First-principles data

With r2SCAN+rVV10, we obtain for Mn2I3Br in P3m1 a calculated band-gap energy of 1.91 eV. In the lab, BiOI (P4/nmm) shows a band gap of 1.76 eV. With DD-r2SCANH with spin-orbit coupling, we obtain for BiOI in I4/mmm a calculated band-gap energy of 2.37 eV. With evGW0, we obtain for K4Te2(CO3) in #187 a calculated band-gap energy of 3.66 eV. With HSE06, we obtain for BiCuSBr2 in #63 a calculated band-gap energy of 1.20 eV. In experiments on InBr (Cmcm), the band gap is 2.13 eV (single crystal, 2 K, wavelength-modulated absorption). With HSE06, we obtain for InBr in #63 a calculated band-gap energy of 1.48 eV. With GW (G0W0 from r2SCAN), we obtain for LiYSiSe4 in #4 (start: r²SCAN) a calculated band-gap energy of 3.65 eV. Experiment gives CsAgCl2 (Cmcm) a band gap of 4.17 eV (powder, UV-vis absorption). Calculations on CsAgCl2 in P4/nmm with r²SCAN yield a calculated band-gap energy of 2.78 eV. With r2SCAN+rVV10, we obtain for CsSrCl3 in #167 a calculated band-gap energy of 5.88 eV. With r2SCAN+D4, we obtain for H2S3Cl3F3 in #1 a calculated band-gap energy of 2.46 eV. With GW (G0W0 from r2SCAN), we obtain for AgCoP2Se6 in P-31c (start: r²SCAN) a calculated band-gap energy of 0.98 eV. With r2SCAN+U, we obtain for La2Ni2O5 in #55 a calculated band-gap energy of 2.03 eV. Calculations on CuBe4Al in P63mc with r²SCAN yield a calculated band-gap energy of 0.00 eV. With HSE06, we obtain for Rb2Ag2HfS4 in #21 a calculated band-gap energy of 2.92 eV. With r2SCAN+rVV10, we obtain for Rb2CoSe2 in #72 a calculated band-gap energy of 1.58 eV. Calculations on CaMnTe2 in #156 with r²SCAN yield a calculated band-gap energy of 1.59 eV. Calculations on CrTiF6 in #148 with HSE06 yield a calculated band-gap energy of 2.51 eV.